| formula | symmetry | case | experimental value | method | calculated E_gap [eV] |
|---|---|---|---|---|---|
| SbGaO3 | R3m | - | - | hybrid DFT (HSE06) | 3.98 |
| Hg2Sn2S3Te | Cm | - | - | r²SCAN0 | 0.33 |
| KLaI4 | P4/mmm | - | - | RS-DDH | 3.47 |
| BaMgCu₂P₂ | No. 164 | (10-10) in-plane biaxial strain of +3%, no out-of-plane cell relaxation | - | hybrid DFT (HSE06) | 0.00 |
| Ga₃AlN₃P | No. 160 | (0001) in-plane biaxial strain of -1.5%, no out-of-plane cell relaxation | - | GW (G0W0@HSE06) | 1.27 |
| Lu₄AuCu₂Ga | No. 166 | - | - | HSEsol | 0.00 |
| PtIrCu₂Al₂ | No. 42 | - | - | hybrid DFT (HSE06) | 0.00 |
| VMo₂C₂ | No. 166 | - | - | HISS | 0.00 |
| PbHg₂Zn₂Se₅ | No. 160 | - | - | rev-vdW-DF2 | 0.00 |
| Ca3Ti2O7 | Cmc21 | - | band gap 3.94 eV (single crystal, 300 K, optical absorption) | PBE0 | 4.77 |
| post-perovskite MgGeO3 | Cmcm | +1% biaxial strain in the (001) plane | unstrained MgGeO3 (Pbca): optical gap 5.68 eV (polycrystal, 295 K, diffuse reflectance) | optB88-vdW | 2.61 |
| Y₂ScInN₄ | No. 119 | - | - | vdW-DF2 | 0.90 |